DFT results

| crystal | symmetry | theory | result | measured |
|---|---|---|---|---|
| RbBi2F7 | Cmm2 | DFT (PBE) | total magnetic moment per atom 0.00 μ_B/atom | - |
| high-temperature BaO<sub>3</sub>Si | - | DFT (r2SCAN) | average volume per atom 16.1 A^3/atom | - |
| Ca<sub>5</sub>Hg<sub>3</sub> | #140 | DFT (r2SCAN) | E<sub>form</sub> -0.48 eV atom⁻¹ | formation enthalpy = -360 kJ/mol (298 K, Knudsen effusion mass spectrometry) |
| BaO<sub>8</sub>Tl<sub>4</sub>V<sub>2</sub> | #36 | r2SCAN+rVV10 | average volume per atom 19.2 A^3/atom | - |
| AuKTe | #63 | r2SCAN+rVV10 | average volume per atom 33.7 A^3/atom | AuKTe (P63/mmc): volume = 30.36 Å³/atom (diffraction) |
| HfOs<sub>2</sub>Ti | #123 | DFT (PBEsol) | intrinsic resistivity at 300 K 4.0 μΩ-cm | - |
| Cu2OF3 | P-1 | DFT (r2SCAN) | calculated smallest direct gap 0.26 eV | - |
| K2LuF5 | Cmcm | hybrid DFT (HSE06) | calculated VBM–CBM gap 8.62 eV | - |